First-principles data

formula; symmetry; case; measured; functional; result
MnIrTe4; P-3m1; -; -; DFT (r2SCAN); volume 26.1 Å³/atom
Ge2Si5H2; Aem2; (100) surface; -; r2SCAN+D4; surface energy 1.50 J/m2
Sc2Ti6N7; Fm-3m; -; -; DFT (r2SCAN); "density 4.97 g/cm³; energy above competing phases 35 meV/atom; cohesive energy 6.55 eV/atom; states at Fermi level 0.40 per eV per atom"
AgSbO3; Cmce; (001) facet; -; DFT (r2SCAN); ionization energy 5.78 eV
Mg3Be8Al6Si2N16; P-3m1; -; -; hybrid DFT (HSE06); calculated band gap 4.19 eV
RbHgF3; Pnma; -; RbHgF3 (Pm-3m): volume 17.86 Å³/atom (diffraction); DFT (r2SCAN); volume 18.3 Å³/atom
ScZrBi2; R-3m; -; -; r2SCAN+rVV10; "shear modulus 38 GPa; Young's modulus 98 GPa"
ErRh4B4; Ccce; -; -; DFT (r2SCAN); "shear modulus 91 GPa; Young's modulus 243 GPa"
LaAl3C3; Pnma; -; -; DFT (r2SCAN); formation energy -0.27 eV/atom
Ba9Sr2Si4O19; I4mm; -; -; DFT (r2SCAN); calculated band gap 3.07 eV
Ba2In2Si3O10S; Pca21; -; -; DFT (r2SCAN); net magnetic moment 0.00 μB/atom
FeRhAl2; I4/mmm; (100) facet; -; DFT (r2SCAN); surface energy 2.04 J/m2